{"formula": "cubic PtCd2", "sg": "Fm-3m", "xc": "HISS", "V/N [Å³/atom]": 22}
{"formula": "tetragonal PtZnSi4N4", "sg": "P42/mcm", "xc": "HISS", "V/N [Å³/atom]": 29}
{"formula": "trigonal SrGaSb", "sg": "P3m1", "xc": "GGA-PBEsol", "V/N [Å³/atom]": 28}
{"formula": "tetragonal Cs2KMoBrF5", "sg": "I4mm", "case": "-1.5% equibiaxial strain in (001)", "xc": "GAM", "V/N [Å³/atom]": 25}
{"formula": "Ga2Se2Te", "sg": "I41md", "case": "+1.5% biaxial strain in the (100) plane", "experiment": "unstrained Ga2Se2Te (I41md): volume 28.26 Å³/atom (diffraction)", "xc": "PET-OMat-S (machine-learned potential)", "V/N [Å³/atom]": 31}
{"formula": "tetragonal Nb4Mn", "sg": "I4/m", "xc": "HSE", "V/N [Å³/atom]": 16}
{"formula": "tetragonal NbRh4Al5", "sg": "P4/mmm", "xc": "DFT-LDA", "V/N [Å³/atom]": 14}
{"formula": "tetragonal Hf2TiNi", "sg": "P4mm", "xc": "GGA-PBEsol", "V/N [Å³/atom]": 17}